MnF₄ (space group I4₁md, #109) was studied in GGA-PBE, where its volume equals 12.3 Å^3/atom. Within HSEsol, CuPS (space group Pnma, #62) is found to have a volume of 17.0 Å^3/atom. Within r2SCAN meta-GGA, Th₂Fe₁₂Co₃Ga₂ (space group R3̄m, #166) is found to have a volume of 14.2 Å^3/atom. Within r2SCAN meta-GGA, Li₂RhAg (space group Fm3̄m, #225) is found to have a volume of 13.3 Å^3/atom. FeIrGe (space group F4̄3m, #216) was studied in r2SCAN meta-GGA, where its volume equals 16.1 Å^3/atom. LuCCl (space group C2/m, #12) was studied in r²SCAN+rVV10, where its volume equals 18.4 Å^3/atom. ThAsTe (space group P4/nmm, #129) was studied in r²SCAN+rVV10, where its volume equals 27.3 Å^3/atom. Experimentally, MoNi3 (Pmmn) has a volume of 11.90 Å³/atom (diffraction). MoNi3 (space group Pmmn) was studied in GGA-PBE, where its volume equals 11.9 Å^3/atom. Ga₂CrVO₆ (space group R3, #146) was studied in GGA-PBE, where its volume equals 10.1 Å^3/atom. NH₄Se₂Br₃ (space group C2, #5) was studied in r²SCAN+D4, where its volume equals 23.6 Å^3/atom. NbNi2Be3 (space group P6/mmm) was studied in r2SCAN meta-GGA, where its volume equals 10.5 Å^3/atom. Li₃AlS₃ (space group Cmc2₁, #36) was studied in r²SCAN+rVV10, where its volume equals 17.9 Å^3/atom. Within r²SCAN+rVV10, K₂HgIBr₃ (space group P2₁, #4) is found to have a volume of 35.4 Å^3/atom. In the lab, KZnAs (P63/mmc) shows a volume of 26.43 Å³/atom (diffraction). Within r²SCAN+rVV10, KZnAs (space group P6̄m2, #187) is found to have a volume of 25.9 Å^3/atom. Within r2SCAN meta-GGA, MoMnP (space group Pnma, #62) is found to have a volume of 12.8 Å^3/atom. Within GGA-PBE, Pb₂CoWO₆ (space group R3, #146) is found to have a volume of 13.1 Å^3/atom.